Formula & Symmetry & System & Method & Remark & Result & experimental value \\
\hline
tetragonal CuPS$_3$ & P4$_2$/mnm & under an applied pressure of 2 GPa & r²SCAN & - & ΔV/V$_0$ -6.147 % & - \\
trigonal BaSr$_2$ZnSi$_2$O$_8$ & P$\bar{3}$m1 & - & r²SCAN & - & lowest ω$_{opt}$(Γ) (< 0 if imaginary) 47.82 cm^-1; mean high-frequency relative permittivity 3.272; directionally averaged long-wavelength refractive index 1.809; extraordinary minus ordinary refractive index 0.042 & - \\
tetragonal CsIn$_4$I$_5$ & I4/m & - & HSE & - & calculated bandgap energy 2.52 eV & - \\
rhombohedral Ge$_2$LaNbO$_6$ & R3 & - & HSE & - & CBM effective mass 2.71 m_0 & - \\
orthorhombic sulfuric anhydride & Pnma & - & HSE12s+SOC & doubtful: it relaxed to a cell whose proportions differ from the given one's by over 8% & calculated E$_g$ (direct) 2.960 eV & - \\
A15 Mo3Sn & Pm-3n & -3% biaxial strain in the (001) plane & HSE & - & V/N 15.6 A^3/atom & - \\
hexagonal gallium(III) arsenide & P6$_3$/mmc & - & GGA-PBEsol & - & crystal density 6.368 g/cm3; average distance from each atom to its closest neighbor 2.664 angstrom; lattice parameter a 3.694 angstrom; cell parameter along the c axis 6.384 angstrom; minimum nearest-neighbour distance for Ga 2.664 angstrom & GaAs (zincblende, F-43m): density = 5.32 g/cm³ (300 K) \\
cubic Ni$_4$GaGe$_3$ & Im$\bar{3}$m & - & r²SCAN & - & V/N 12.4 A^3/atom & - \\
monoclinic Li$_5$BiF$_8$ & C2/m & - & r²SCAN & - & lowest ω$_{opt}$(Γ) (< 0 if imaginary) -105.3 cm^-1; mean high-frequency relative permittivity 2.269; directionally averaged long-wavelength refractive index 1.506 & - \\
4H-zinc(II) sulfide & - & under uniaxial strain of -0.5% in the [0001] direction & DFT-LDA & - & V/N 18.4 A^3/atom & unstrained ZnS (4-layer polytype, P63mc): volume = 19.81 Å³/atom (diffraction) \\
tetragonal AgAuIn$_4$ & P4/mmm & - & r²SCAN & - & bulk modulus B$_0$ 60 GPa & - \\
LuAs2P & Pm & - & PET-OMat-S (machine-learned potential) & - & V/N 20.3 A^3/atom & - \\
orthorhombic tellurium dioxide & Fdd2 & - & GLLB-SC & - & calculated bandgap energy 5.39 eV & TeO2 (P43212): band gap = 3.69 eV (powder, 295 K, diffuse reflectance) \\
CdHg2ZnTe4 & Amm2 & - & GGA-PBEsol & - & G$_H$ 15.49 GPa; polycrystalline Young's modulus (Hill) 41.51 GPa; Voigt-Reuss-Hill Poisson ratio ν$_{VRH}$ 0.340; polycrystalline longitudinal sound velocity 3.036 km/s; transverse sound velocity v$_t$ of the polycrystalline aggregate 1.497 km/s; Debye temperature from elastic constants 156.5 K & - \\
BrCl$_5$Cs$_2$Po & No. 107 & ε$_{biax}$ = +3% in the (100) plane & PET-MAD-S 1.6 (machine-learned potential) & - & V/N 35.4 A^3/atom & - \\
tetragonal AgCuPS$_4$ & I$\bar{4}$ & -4.5% biaxial strain in (001), no Poisson relaxation & r2SCAN+rVV10 & - & density of states within about 0.2 eV of the Fermi energy 0.692 states/eV per atom; strain-induced change in total energy 26.62 meV per atom; average of the two in-plane principal stresses (tension taken as positive) -4.739 GPa & - \\
2H-copper(I) aluminate & - & under biaxial strain of +0.8% in the (10$\bar{1}$0) plane & HSEsol & - & V/N 9.8 A^3/atom & unstrained CuAlO2 (P63/mmc): volume = 9.99 Å³/atom (diffraction) \\
tetragonal Zr$_4$Au$_3$In & P4/mmm & - & SevenNet-0 (machine-learned potential) & - & bulk modulus B$_0$ 116 GPa & - \\
orthorhombic Nb$_4$CN$_3$ & Fmm2 & - & MACE-MPA-0 (machine-learned potential) & - & enthalpy of formation -0.83 eV atom⁻¹ & - \\
rhombohedral Ca$_3$ZnV$_2$O$_8$ & R$\bar{3}$m & - & r²SCAN & doubtful: the run may have ended in a false, metastable or unconverged electronic or spin state & maximum zone-centre vibrational frequency of the computational cell 736.9 cm^-1 & - \\
orthorhombic NbGa & Cmcm & - & HSE12 & without LO-TO splitting & highest phonon wavenumber at q = 0 (without LO–TO splitting) 308 cm^-1 & - \\
La2AlCd & Cmmm & - & HSE & - & calculated bandgap energy 0.00 eV & - \\
orthorhombic AlCu$_3$ & Pmmm & - & PET-OMAD-S (machine-learned potential) & without LO-TO splitting & highest phonon wavenumber at q = 0 (without LO–TO splitting) 312 cm^-1 & - \\
monoclinic Ru$_4$As$_6$BiP & Cm & - & DFT-LDA & doubtful: it includes the strain energy of another functional's geometry & ΔE$_{mix}$ vs. Pm Ru$_2$As$_3$P and Pm Ru$_2$As$_3$Bi 13.71 meV per atom & - \\